## Y3FeAlS7 (P63)
DFT (r2SCAN) results
bulk modulus: 66 GPa

## Zr2AlSi3 (#38)
DFT (r2SCAN) results
bulk modulus: 126 GPa

## CrVO4-type InPO4
DFT (r2SCAN) results
bulk modulus: 101 GPa
experiment: bulk modulus = 97 GPa (powder, synchrotron XRD in a diamond anvil cell)

## K3Au5Tl (#74)
DFT (r2SCAN) results
bulk modulus: 43 GPa

## PdAgAu6 (#38)
DFT (r2SCAN) results
bulk modulus: 150 GPa

## CaLa2Ag3 (P4/mmm)
DFT (r2SCAN) results
bulk modulus: 47 GPa

## L21 YAg2In
DFT (r2SCAN) results
bulk modulus: 86 GPa

## TbRh2B2C (#139)
DFT (r2SCAN) results
bulk modulus: 215 GPa

## BaSrNbO4 (#107)
DFT (r2SCAN) results
bulk modulus: 131 GPa

## La2YCu (#99)
DFT (r2SCAN) results
bulk modulus: 39 GPa

## Sr2Au3Ga4Si2 (#65)
DFT (r2SCAN) results
bulk modulus: 77 GPa

## Y6AsP2S3 (#12)
DFT (r2SCAN) results
bulk modulus: 91 GPa

## YZrIn6 (#123)
DFT (r2SCAN) results
bulk modulus: 70 GPa

## La4SnP2 (#63)
r2SCAN+rVV10 results
bulk modulus: 60 GPa

## Y2CuGe (#38)
DFT (r2SCAN) results
bulk modulus: 78 GPa

## Na2Cd(SO4)2·2H2O (P21/c)
DFT (r2SCAN) results
bulk modulus: 42 GPa

## Ba2CaGa2P4 (#12)
r2SCAN+rVV10 results
bulk modulus: 51 GPa

## Na3SbO3 (#217)
DFT (r2SCAN) results
bulk modulus: 46 GPa

## ScNi6As4 (#187)
DFT (r2SCAN) results
bulk modulus: 160 GPa

## V4Ir5Al (#123)
DFT (r2SCAN) results
bulk modulus: 269 GPa

## Nb6Mn5Fe (#71)
DFT (r2SCAN) results
bulk modulus: 223 GPa

## TmAgGe (#189)
DFT (r2SCAN) results
bulk modulus: 96 GPa

## NaSiBO4 (#173)
DFT (r2SCAN) results
bulk modulus: 93 GPa

## PdPtAu6 (#123)
DFT (r2SCAN) results
bulk modulus: 169 GPa